Computed values

crystal  symmetry  system  theory  remark  result  experimental value
ordered Nb0.25Ta0.75  Cmmm, no. 65  -  SevenNet-l3i5 (machine-learned potential)  -  min. optical phonon freq. at Γ (imag. as negative) 53.03 1/cm  -
Mn2Fe3Pd7  Fmmm, no. 69  -  GGA-PBEsol  not the ground state  crystallographic density Dx 10.26 g cm⁻³; nearest-neighbor distance averaged over all atoms 2.651 Å; length of lattice vector a 5.440 Å; cell length b 7.378 Å; unit-cell parameter c 16.48 Å; mean Pd-site bond distance (CN = 12) 2.693 Å  -
CoPd  R-3m, no. 166  -  rSCAN  -  net spin moment 1.14 μ_B/atom  CoPd (alloy, Fm-3m): saturation moment per atom 1.165 μB (magnetic induction)
YScAl2O6  P21/c, no. 14  -  GGA-PBE  -  min. optical phonon freq. at Γ (imag. as negative) -117.6 1/cm  -
In2YAlN4  P3m1, no. 156  -  SevenNet-0 (machine-learned potential)  without LO-TO splitting  highest phonon wavenumber at q = 0 (without LO–TO splitting) 636 1/cm  -
ordered Si1.5Ge1.5N4  Pm, no. 6  -0.75% (001) biaxial strain  MACE-MPA-0 (machine-learned potential)  -  E(ε) − E(0) 1.591 meV per atom; average in-plane normal stress (+ tensile, − compressive) -2.971 GPa  -
Ta2Nb2CN3  P4/mmm, no. 123  at p = 2 GPa  r²SCAN  -  length of lattice vector a 4.417 Å; unit-cell parameter c 4.413 Å; crystallographic density Dx 11.61 g cm⁻³; nearest-neighbor distance averaged over all atoms 2.206 Å; minimum first-shell distance around Ta 2.206 Å; distance from Ta to its farthest first-shell neighbor 2.208 Å  -
GeSi5  P3m1, no. 156  -  GGA-PBE  -  computed lowest direct band-gap energy E_dir 1.348 eV  -
NiCu  C2/m  -2.4% uniaxial strain along [010]  EAM (force field)  -  E(ε) − E(0) 4.696 meV per atom; applied uniaxial stress (σ > 0 for tension) -5.731 GPa  -
GeSc4Te7  P-3m1, no. 164  -  rVV10  without LO-TO splitting  highest phonon wavenumber at q = 0 (without LO–TO splitting) 236 1/cm  -
Ba2CaTi3O9  P4/mmm  -  GGA-PBE  -  conduction-band effective mass 0.60 m_e  -
NaMgBO3  C2/c, no. 15  -  GGA-PBEsol  doubtful  reciprocal of the direction-averaged inverse hole effective mass 1.601 m_e  -
Mg2HgIn2Pb  Pm  -  GGA-PBEsol  -  length of lattice vector a 6.577 Å; cell length b 4.470 Å; unit-cell parameter c 9.805 Å; crystallographic density Dx 7.907 g cm⁻³; nearest-neighbor distance averaged over all atoms 3.069 Å; lattice angle β of the conventional cell 91.85 °  -
Ge5HfN8  I-4, no. 82  -  PET-MAD-S 1.6 (machine-learned potential)  without LO-TO splitting  highest phonon wavenumber at q = 0 (without LO–TO splitting) 878 1/cm  -
La4CuAlO8  C2/m, no. 12  +2.4% biaxial strain in (010), no Poisson relaxation  MACE-MPA-0 (machine-learned potential)  -  E(ε) − E(0) 13.54 meV per atom; average in-plane normal stress (+ tensile, − compressive) 6.200 GPa  -
ordered Mg0.375Cd0.125Zn0.5O  Pm, no. 6  [001] axis strained uniaxially by -2%  SevenNet-l3i5 (machine-learned potential)  -  E(ε) − E(0) 2.283 meV per atom; applied uniaxial stress (σ > 0 for tension) -2.799 GPa  -
ordered MgSn0.25Ge0.25Si0.5O3  P1, no. 1  +2% (100) biaxial strain  GGA-PBEsol  doubtful  reciprocal of the direction-averaged inverse hole effective mass 4.088 m_e  -
ordered Sr0.5Ca0.5FeO3  P4/mmm, no. 123  +3% (100) biaxial strain  revPBE  -  D(E) averaged from about 0.2 eV below to about 0.2 eV above EF 0.208 states/eV per atom; degree of spin polarisation around EF -19.13 %; highest spin moment of any atom 3.071 μB  -
2H-AlP  -  [1-100] axis strained uniaxially by +3%  GGA-PBE  -  mean strain normal to the load axis -0.716 %  -
Ca5CdO6  Cm, no. 8  [100] axis strained uniaxially by -0.75%  GGA-PBE  -  conduction-band effective mass 0.43 m_e  -
Ti3NbN4  I4/mmm, no. 139  -0.5% (110) biaxial strain  GFN1-xTB (tight binding)  -  cell volume per atom 8.5 Å³ per atom  -
ordered In0.25Ga0.5Al0.25As  Cm, no. 8  -  r²SCAN  doubtful: it includes the strain energy of another functional's geometry  ΔHf -0.45 eV per atom  -
ordered MoSe0.5S1.5  -  sheet, biaxially strained in plane by -0.8%  Stillinger-Weber (force field)  -  min. optical phonon freq. at Γ (imag. as negative) 136.1 1/cm  -
ordered In0.5Al0.5P  P3m1, no. 156  in the unit cell of InAlAs2  HSE06@PBE  -  computed lowest direct band-gap energy E_dir 1.664 eV  In0.5Al0.5P (zincblende random alloy, F-43m): smallest direct gap 2.6 eV (film, low-temperature optical absorption)